Calculated properties

Formula	Symmetry	Case	Theory	Result	lab value
Ti<sub>4</sub>RuAg	#123	-	HSE03	calculated electronic band gap 0.00 eV	-
ZrTiZnGa	#119	-	DFT-LDA	volume 15.9 Å³ per atom	-
Hf<sub>2</sub>Ti<sub>3</sub>Ir	#166	-	SevenNet-0 (machine-learned potential)	C44 24.59 GPa; ν<sub>VRH</sub> 0.441; aggregate compressional wave velocity V<sub>P</sub> 3.970 km/s; polycrystalline shear wave velocity 1.286 km/s; elastic Debye temperature θ<sub>D</sub> 165.6 K	-
cubic cadmium selenide	#216	-1.6% [111] uniaxial strain	GGA-PBEsol	volume 28.1 Å³ per atom	unstrained CdSe (P63mc): volume 28.05 Å³/atom (diffraction)